LuNi4Ga2Al (R-3m, #166), (10-10) in-plane biaxial strain of -0.5% by MACE-MPA-0 (machine-learned potential) => average volume per atom 13.9 Å^3/atom
36H-silicon carbide by r2SCAN meta-GGA => average volume per atom 10.3 Å^3/atom; vs lab value: volume 10.33 Å³/atom (diffraction)
Pb3SrTa2O9 (P-3m1, #164) by HSE06 hybrid DFT => average volume per atom 15.7 Å^3/atom
MgIrRuCoC (Pmmm, #47) by OFR2 => average volume per atom 12.2 Å^3/atom
Nb5MnPt4 (P4/mmm, #123) by r2SCAN meta-GGA => average volume per atom 15.9 Å^3/atom
Mo2NiPt (Pmm2, #25), under an applied pressure of 4 GPa by r2SCAN meta-GGA => average volume per atom 13.9 Å^3/atom
CoNi7 (Fm-3m, #225) by DFT (PBEsol) => average volume per atom 10.4 Å^3/atom
MnAl2 (P4/mmm, #123), parallel spin alignment by r2SCAN meta-GGA (remark: doubtful) => average volume per atom 16.3 Å^3/atom
Nb2Ru (I4/mmm, #139) by SCAN+rVV10 => average volume per atom 16.3 Å^3/atom
ZnGeSb2 (R3m) by r2SCAN meta-GGA => average volume per atom 28.7 Å^3/atom
IrPtNi2Al4 (I4mm, #107), +1.5% uniaxial deformation along [110] by r2SCAN meta-GGA => average volume per atom 13.0 Å^3/atom
ScTiZr6 (P-6m2, #187) by DFT (PBEsol) => average volume per atom 21.7 Å^3/atom